{"formula": "WC-type RuB", "observed": "bulk modulus = 261 GPa (powder)", "xc": "r²SCAN", "bulk modulus [GPa]": 326}
{"formula": "Ti₃Se₄", "sg": "P6₃/m, hexagonal", "xc": "r²SCAN", "density [g/cm³]": 5.00, "energy above competing phases [meV/atom]": -31, "cohesive energy [eV/atom]": 4.82, "states at Fermi level [per eV per atom]": 0.38}
{"formula": "GeSiAs", "sg": "R-3m, rhombohedral", "case": "temperature: 300", "xc": "r2SCAN+D4", "lattice thermal conductivity along c at 300 K by the Boltzmann equation in r2SCAN [W/(m K)]": 3.37}
{"formula": "ZrScN", "sg": "P-6m2, hexagonal", "xc": "r2SCAN+rVV10", "density [g/cm³]": 5.26, "energy above competing phases [meV/atom]": 88, "cohesive energy [eV/atom]": 6.42, "states at Fermi level [per eV per atom]": 0.30}
{"formula": "AlGaAuAgTe₄", "sg": "I-4, tetragonal", "case": "temperature: 300", "xc": "Boltzmann equation in r2SCAN", "mean lattice thermal conductivity at 300 K by the Boltzmann equation in r2SCAN [W/(m K)]": 0.44, "lattice thermal conductivity in its worst direction at 300 K by the Boltzmann equation in r2SCAN [W/(m K)]": 0.36, "ratio of the best direction's lattice thermal conductivity to the worst's at 300 K by the Boltzmann equation in r2SCAN": 1.32, "mean width of the phonons, as a share of their frequency, at 300 K by the Boltzmann equation in r2SCAN [%]": 7.82, "share of the lattice thermal conductivity that is tunnelling between modes at 300 K by the Boltzmann equation in r2SCAN [%]": 23.47}
{"formula": "V₂Be₃O₈", "sg": "C2, monoclinic", "xc": "HSEsol", "volume [Å³/atom]": 10}
{"formula": "Bi2O3", "sg": "P-421c", "xc": "MPB, on r2SCAN with the gap of HSE06", "least pitch of two waveguides at 633 nm [nm]": 754}
{"formula": "Se₈S", "sg": "C2, monoclinic", "xc": "HSE", "theoretical band gap [eV]": 1.7}